First-principles data

AgIn (P4/mmm) (started as P4/mmm) was studied in r2SCAN, where its volume equals 20.4 A^3/atom.
InGaSeTe (P-6m2) was studied in r2SCAN+D4, where its computed bandgap energy equals 0.67 eV.
Measurements on unstrained FePS3 (monoclinic layered, C2/m) find an ordered moment of 4.52 μB (single crystal, for Fe, 2 K, single-crystal neutron diffraction). FePS3 (C2/m) (+2.4% biaxial strain in the (001) plane, other dimensions held) was studied in optB88-vdW (remark: not the ground state), where its largest single-site spin moment (m_max) equals 3.313 Bohr magnetons, its E(ε) − E(0) equals 10.52 meV/atom and its avg. in-plane stress (+ = tension) equals 3.428 GPa.
Within PET-OMat-S (machine-learned potential), La2ScFeO6 (P4/mmm) (at 9 GPa) is found to have a volume of 11.9 A^3/atom.
Within PW91, CsAuBr2Cl (Cm) is found to have a computed minimum direct band gap of 0.321 eV.
Within PET-OMat-S (machine-learned potential), Cs2MgAsI (Ima2) is found to have a formation enthalpy of -0.85 eV atom⁻¹.
Experiment gives unstrained VC (Fm-3m) a volume of 9.14 Å³/atom (diffraction). rock salt VC (-0.8% biaxial strain in the (001) plane) was studied in PBEsol, where its volume equals 8.7 A^3/atom.
orthorhombic BaCl2 was studied in TPSS, where its computed minimum direct band gap equals 5.325 eV.